Simulation summary

In3NPSb (P3m1) / WC / density of states within about 0.2 eV of the Fermi level 0.207 states/eV per atom
Ba2SrCa7Zn2 (#107) / PET-OMat-S (machine-learned potential) / bulk modulus 17 GPa
Ti3Sn (#221), +1% uniaxial strain along [111], other dimensions held / PBEsol / lowest optical phonon at the zone centre (negative if imaginary) 160.9 cm⁻¹
platinum monoboride (PtB) (#129) / AM05 / volume 11.3 Å³ per atom; vs lab value: PtB (P63/mmc): volume 9.91 Å³/atom (diffraction)
GaAlAsSb (#156), -1.2% biaxial strain in the (0001) plane / HSE06 / computed band gap 0.99 eV
MgNaAgSnS4 (#82), +2.4% uniaxial strain along [001], other dimensions held / DD-RSH-CAM / computed smallest direct gap 3.324 eV
GaB2N2P (#119) / r2SCAN (remark: without LO-TO splitting) / highest zone-center phonon 945 cm⁻¹
Ta2Cr (#129) / HSE06 / density of states within about 0.2 eV of the Fermi level 0.791 states/eV per atom